At the DFT (PBEsol) level, NbTa [Cmmm] shows a formation energy per atom of 0.00 eV per atom. At the r2SCAN+D3(BJ) level, In2Ge4O11 [P-1] shows a formation energy per atom of -1.68 eV per atom. According to DFT-LDA, Al4C2Ge [R3m] has a formation energy per atom of 0.16 eV per atom. At the DFT (PBEsol) level, Fe3Ge [Pm-3m] shows a formation energy per atom of -0.13 eV per atom. According to r2SCAN+D3(BJ), MgB2H8 [P-3m1] (remark: doubtful: it includes the strain energy of another functional's geometry) has a formation energy per atom of -0.14 eV per atom. According to DFT-LDA, BiAsSeTe2 [R3m] has a formation energy per atom of -0.16 eV per atom. At the WC level, MgCo2O4 [Fd-3m] (started as I41/amd) (remark: doubtful: it includes the strain energy of another functional's geometry) shows a formation energy per atom of -1.71 eV per atom. According to r2SCAN meta-GGA, Zr3Au4 [R-3] has a formation energy per atom of -0.56 eV per atom. At the PBE+D3 level, zincblende LiCl (remark: doubtful: it includes the strain energy of another functional's geometry) shows a formation energy per atom of -1.97 eV per atom. Experiment gives LiCl (Fm-3m) a formation enthalpy of -408.5 kJ/mol (compiled standard enthalpy). According to DFT (PBEsol), a sheet of Bi2InSb3Te9 has a formation energy per atom of -0.14 eV per atom. At the DFT (PBE) level, Fe3RhN [Pm-3m] (remark: doubtful) shows a formation energy per atom of -0.11 eV per atom. According to DFT (PBE), BiVTe4 [P-6m2] (remark: doubtful: it includes the strain energy of another functional's geometry) has a formation energy per atom of -0.02 eV per atom. According to DFT (PBE), BaSO4 [F-43m] has a formation energy per atom of -2.05 eV per atom. In experiments on BaSO4 (Pnma), the formation enthalpy is -1473.2 kJ/mol (298 K). According to SevenNet-l3i5 (machine-learned potential), ZnMnAs [P4/nmm] has a formation energy per atom of 0.01 eV per atom. According to DFT (PBE), Sc3GaAl4N8 [R-3m] has a formation energy per atom of -1.26 eV per atom. According to PET-MAD-S 1.6 (machine-learned potential), Si4Ge5C [R3m] has a formation energy per atom of 0.25 eV per atom.